DFT results

When 21R-SiC (R3m) (+1.6% biaxial strain in the (0001) plane, other dimensions held) is calculated with Vashishta (force field), the strain energy is 8.465 meV atom⁻¹ and the average in-plane normal stress (+ tensile, − compressive) is 7.777 GPa.
We ran PBEsol on Ag2BiS3 (P21/c) (remark: doubtful) and found that its electron effective mass m* is 0.95 m_0.
When Al3PAsSb (P3m1) (under +1.5% shear between [0001] and [11-20]) is calculated with PBE0@PBE, the theoretical direct gap Eg,dir is 2.059 eV.
We ran PBE on Fe4Ni2Ge5 (C2/m) and found that its atomic volume is 12.9 Å3/atom.
When Hg7S2Se5 (R3m) is calculated with MACE-MPA-0 (machine-learned potential), the bulk modulus B0 is 41 GPa.
We ran HSE06 on BaSrTi2O6 (P4/mmm) and found that its theoretical electronic band gap is 3.21 eV. In the lab, Ba0.5Sr0.5TiO3 (alloy, Pm-3m) shows an optical gap of 3.2 eV (film, spin-coated at 8000 rpm on Si, annealed at 850 C, Tauc plot from reflectance).
We ran PBEsol on TaNbCo4 (P-6m2) (ISPIN = 1) (remark: doubtful: it includes the strain energy of another functional's geometry) and found that its relative energy (reference: run with ferromagnetic initial moments) is -0.34 meV per Co atom.
When FePt2Ni (P4/mmm) is calculated with PBEsol, the total magnetic moment per atom is 1.16 μB/atom.
When AsTe (Fm-3m) (+1% biaxial strain in the (111) plane, other dimensions held) is calculated with PET-OMat-S (machine-learned potential), the strain energy is 1.532 meV atom⁻¹ and the average in-plane normal stress (+ tensile, − compressive) is 1.044 GPa.
When CsCl-type VFe is calculated with PBEsol, the near-Fermi-level density of states (DOS, window half-width ≈ 0.2 eV) is 1.325 states/eV per atom, the average electron speed at the Fermi level is 2.823 10⁵ m/s, the spin polarisation of the electronic states near the Fermi level is 60.98 %, the G_Hill is 61.86 GPa, the Young's modulus (Voigt–Reuss–Hill average) is 170.6 GPa and the elastic stiffness coefficient c11 is 298.7 GPa. Experimentally, it has a shear modulus of 65.6 GPa (ultrasonic pulse-echo).
When La2ScFeO6 (P4/mmm) (3 GPa) is calculated with LDA, the total magnetic moment per atom is 0.22 μB/atom.
We ran PET-MAD-S 1.6 (machine-learned potential) on SnGe (R-3m) ((0001)-plane biaxial strain: +2%) and found that its atomic volume is 30.2 Å3/atom.
We ran CHGNet 0.3.0 (machine-learned potential) on antifluorite Rb2Te (Fm-3m) and found that its bulk modulus B0 is 9 GPa.
When ZrSiC2 (P3m1) ((0001)-plane biaxial strain: -2%) is calculated with LDA, the strain energy is 11.15 meV atom⁻¹ and the average in-plane normal stress (+ tensile, − compressive) is -7.205 GPa.
We ran GW (G0W0@PBE) on ZrPdS4 (P2/m) and found that its theoretical direct gap Eg,dir is 1.073 eV.
We ran PBE on InAl2P3 (P3m1) (+1% uniaxial strain along [1-100]) and found that its minimum optical phonon frequency ω_min at the Γ point (imaginary modes negative) is 64.96 cm-1, its mean high-frequency relative permittivity is 8.957 and its orientationally averaged refractive index in the long-wavelength limit is 2.993.